Computed values

formula & symmetry & theory & remark & result & measured \\
\hline
LaMg2GeSi & I4mm & r2SCAN meta-GGA & - & average Bader volume per La atom 24.6 Å³; average Bader volume per Mg atom 6.9 Å³; average Bader volume per Ge atom 35.9 Å³; average Bader volume per Si atom 35.7 Å³ & - \\
Sc8Ni2In & C2/m & r2SCAN meta-GGA & - & plasma frequency 1.64 eV; root-mean-square Fermi velocity 1.62 ×10⁵ m/s; ρ$_0$ × λ 33.5 ×10⁻¹⁶ Ω m²; minimum plasma energy ħω_p 1.26 eV; maximum plasma energy ħω_p 1.91 eV; ρλ along the most favorable axis 26.0 ×10⁻¹⁶ Ω m² & - \\
K$_2$NiWO$_2$(PO$_4$)$_2$ & No. 92 & r²SCAN+U & - & formation energy per atom -2.35 eV/atom & - \\
SrAl$_2$O$_4$ & No. 62 & r²SCAN with spin–orbit coupling & - & r²SCAN energy gap with spin-orbit interaction 5.18 eV & SrAl2O4 (P21): band gap 6.5 eV \\
Sr3Co2Ni4P6 & Immm & r2SCAN meta-GGA & - & ⟨q$_{Bader}$⟩(Sr) 1.42 e; ⟨q$_{Bader}$⟩(Co) 0.20 e; ⟨q$_{Bader}$⟩(Ni) 0.09 e; ⟨q$_{Bader}$⟩(P) -0.84 e & - \\
ThCr2Si2-type BaRu$_2$As$_2$ & - & r2SCAN meta-GGA & - & plasma frequency 2.97 eV; root-mean-square Fermi velocity 4.62 ×10⁵ m/s; ρ$_0$ × λ 27.0 ×10⁻¹⁶ Ω m²; minimum plasma energy ħω_p 2.30 eV; maximum plasma energy ħω_p 3.25 eV; ρλ along the most favorable axis 23.5 ×10⁻¹⁶ Ω m² & - \\
Cs$_2$CoU$_3$O$_{12}$ & No. 166 & r²SCAN+U & - & spacing between the uppermost valence band and the next one of like spin 0.02 eV & - \\
Rb$_2$MoCl$_2$F$_4$ & No. 12 & r²SCAN+U & - & magnetic moment 0.00 μ_B/atom & - \\
Rb2CuVBr6 & P-3m1 & r²SCAN+U+rVV10 & - & V$_{zz}$ at the Rb nucleus 1.14 ×10²¹ V/m²; Rb quadrupolar asymmetry parameter η$_Q$ 0.00; size of the Rb NMR quadrupolar coupling C$_Q$ 3.67 MHz; highest-frequency Rb NQR line 1.83 MHz; V$_{zz}$ at the Cu nucleus 5.65 ×10²¹ V/m²; Cu quadrupolar asymmetry parameter η$_Q$ 0.00 & - \\
BaLu$_2$O$_4$ & No. 63 & r2SCAN meta-GGA & - & Lu–O nearest-neighbor distance 2.16 Å; Ba–O nearest-neighbor distance 2.60 Å & - \\
BaAu$_6$Sb$_4$ & No. 174 & r2SCAN meta-GGA & - & electron occupation of the 5p subshell per antimony atom 3.6; occupied Sb 5p band centre relative to E$_F$ -3.63 eV & - \\
La$_3$S$_5$ & No. 193 & r2SCAN meta-GGA & - & ⟨q$_{Bader}$⟩(La) 1.91 e; ⟨q$_{Bader}$⟩(S) -1.15 e & - \\
BaSrCu$_2$ & No. 186 & r²SCAN+rVV10 & - & absorption cross section per unit volume of a small sphere in water from 400 to 700 nm 39 μm²/μm³; absorption cross section per unit volume of a small sphere in water from 700 to 1350 nm 7.0 μm²/μm³ & - \\
CsRb$_2$GaO$_3$ & No. 12 & HSE06 hybrid DFT & - & computed bandgap energy 4.13 eV & - \\
La$_3$Ni$_2$Ge$_7$ & No. 65 & r2SCAN meta-GGA & metallic, and in good metals electrons carry most of the heat & ratio of bulk modulus to shear modulus 1.66; longitudinal elastic wave velocity (v$_l$) 4.77 km s⁻¹; transverse sound velocity 2.75 km s⁻¹; mean sound speed 3.06 km s⁻¹; Debye characteristic temperature 335 K; κ$_L$,min 0.77 W/mK & - \\
SrRuAl11 & C2/m & r2SCAN meta-GGA & - & plasma frequency 4.99 eV; root-mean-square Fermi velocity 6.54 ×10⁵ m/s; ρ$_0$ × λ 14.2 ×10⁻¹⁶ Ω m²; minimum plasma energy ħω_p 3.87 eV; maximum plasma energy ħω_p 5.87 eV; ρλ along the most favorable axis 10.5 ×10⁻¹⁶ Ω m² & - \\